RuO2 (P42/mnm) by revPBE+D3 -> spin moment of Ru 0.00 μB
Ba4Ru3O10 (Cmce) by LDA -> spin moment of Ru 0.17 μB; vs lab value: ordered moment = 1 μB (for Ru, neutron powder diffraction)